Crystal	Symmetry	System	Theory	Remark	Result	measured
Ca2 Ga1 In1 N2	P4mm	P = 3 GPa	AM05	-	density of states within about 0.2 eV of the Fermi level 0.138 states/eV per atom	-
Se2 Te1 Zn3	C222	-	GW (G0W0 from HSE06)	-	calculated smallest direct gap 1.442 eV	-
Al3 Ga1 N4	P-4m2	ε_biax = +1% in the (100) plane	GLLB-SC	-	calculated band gap 5.12 eV	Al0.75Ga0.25N (alloy, wurtzite, P63mc): band gap 5.25 eV (film, 300 K, deep-UV photoluminescence)
Cl5 Ga1 H2	P1	-	HSE06+D3(BJ)	-	lowest optical phonon at the zone centre (negative if imaginary) 43.18 cm⁻¹	-
As1 Cu1 Na2	Cmcm	uniaxial strain ε = +2% along [001]	HSE	without LO-TO splitting	top optical phonon 286 cm-1	-
Bi1 Cl6 Li2 Rb1	R-3	-	PET-OMat-S (machine-learned potential)	-	energy of formation -1.71 eV/atom	-
Al6 Ir1 Ni1 Rh4	I4/mmm	-	PET-OMat-S (machine-learned potential)	-	bulk modulus 188 GPa	-
Cr1 Li1 Se2	R3m	-	r2SCAN+rVV10	-	hole mass (harmonic mean over directions) 0.752 m_e; largest spin moment on one atom 3.034 μB	-
CaTaGe	P4/nmm	-	MS1	-	energy of formation -0.39 eV/atom	-
Al2 In1 Ir2 Ni1 Ti3	Amm2	-	HSE	-	energy of formation -0.83 eV/atom	-
low quartz (silicon dioxide)	-	ε = +1.5% along [0001], all other strain components zero	GAM	-	calculated smallest direct gap 6.004 eV	unstrained SiO2 (P42/mnm): optical gap 8.75 eV (single crystal, 290 K, optical absorption threshold)
Ba1 Ga2 Ir1	R-3m	-	HSE12s	-	calculated band gap 0.00 eV	-
S5 Se3 Ti1 Zr3	P3m1	-	r2SCAN+rVV10	-	energy of formation -1.67 eV/atom	-
Mg3 Rh4 Ta1	R-3m	-	rMS-RPBEl	-	volume 15.2 Å³/atom	-
Sr2PtH4	I4/mmm	-2% biaxial strain in the (001) plane	r2SCAN+D3(BJ)	-	volume 13.9 Å³/atom	-
Mg2 S3 Zn1	Cc	-	PET-OMat-S (machine-learned potential)	without LO-TO splitting	top optical phonon 340 cm-1	-
ZnS	I4/m	-	HSE	-	calculated band gap 3.36 eV	ZnS (phase not stated): band gap 3.7 eV (298 K)
Be2 Cd1 S3	I-4m2	-	DFT-LDA	-	shear modulus (Hill average) 41.78 GPa; Young's modulus (Hill average) 108.3 GPa; elastic constant C11 149.6 GPa; elastic constant C12 37.78 GPa; elastic constant C13 70.66 GPa	-
Bi1 Ge2 Sc1 Se5	P3m1	-	r2SCAN+rVV10	-	lowest optical phonon at the zone centre (negative if imaginary) 28.73 cm⁻¹	-
Al3 As2 Sb1	P3m1	-	PBEsol+D3	-	bulk modulus 66 GPa	-
Pt4SnSi3S4	P1	-	OFR2	-	energy of mixing from PtSiS and PtSnS in the Pca21 structure 35.60 meV/atom	-
B3 magnesium telluride	-	uniaxial strain ε = -2% along [110]	r²SCAN	-	calculated band gap 3.04 eV	unstrained MgTe (zincblende, F-43m): band gap 3.4 eV (direct, low temperature)
Cl1 Sb1 Sr2	R-3m	-	HSE	-	energy of formation -1.67 eV/atom	-
As1 Ge2 Hg2 Sb3	C2	-	N12	-	density of states within about 0.2 eV of the Fermi level 0.072 states/eV per atom	-